Calculated properties

| formula | symmetry | case | expt. | functional | remark | result |
|---|---|---|---|---|---|---|
| delafossite CuO2Sc | R-3m | - | volume = 12.75 Å³/atom (diffraction) | PBEsol | - | volume 12.6 Å³ per atom |
| FeGd3In | Pm-3m | - | - | PET-OMat-S (machine-learned potential) | - | bulk modulus B0 37 GPa |
| Bi4Cs4HgRb4Zn | C2/m | at 1 GPa | - | HSE06 | - | calculated energy gap 0.97 eV |
| HfP2Pt2 | P-3m1 | - | - | PBEsol | - | formation energy from the elements -0.78 eV/atom |
| CoMoSi | Pnma | - | - | r2SCAN | - | formation energy from the elements -0.41 eV/atom |
| Mn2CoGe | F-43m | - | - | rSCAN | - | formation energy from the elements -0.10 eV/atom |
| NbS5Ta | P4/nmm | - | - | PBEsol | - | volume 25.0 Å³ per atom |
| wurtzite-stannite Cu2FeSe4Si | - | - | - | MACE-MPA-0 (machine-learned potential) | not the ground state | formation energy from the elements -0.25 eV/atom |
| Cu3Ga2Pt2 | R3m | uniaxially strained by +3% along [0001], zero transverse strain | - | PBEsol | - | electronic DOS in a window of about ±0.2 eV centered on the Fermi energy 0.419 states/eV per atom; energy relative to the unstrained structure 9.782 meV atom⁻¹; uniaxial tensile stress (negative in compression) 7.490 GPa |
| Fe3In4Mn | P4/mmm | - | - | PBEsol | - | formation energy from the elements 0.29 eV/atom |
| C6H28N6S6Pb2 | P-1 | - | - | MACE-MPA-0 (machine-learned potential) | - | volume 12.3 Å³ per atom |
| AlFe7 | I4/mmm | +3.6% biaxial strain parallel to (001) | - | LDA | - | volume 10.9 Å³ per atom |
| C10H14FeN4O12 | P-1 | at 8 GPa | C10H14FeN4O12 (P-1) at ambient pressure: volume = 9.23 Å³/atom (292 K, diffraction) | rVV10 | doubtful: two programs disagree under rVV10 | volume 7.4 Å³ per atom |
| SrCa2Al4O9 | R32 | - | - | PBEsol | - | volume 10.6 Å³ per atom |
| O6PbSrVZr | F-43m | same cell size and shape as SrCaZrVO6 | - | PBEsol | - | net magnetic moment μ 0.10 μ_B/atom |
| CuGeLa3S7 | P63 | same cell size and shape as La3CuPbS7 | unstrained CuGeLa3S7 (hexagonal, P63): band gap = 2.57 eV (approximate) | HSE06 | - | calculated energy gap 2.91 eV |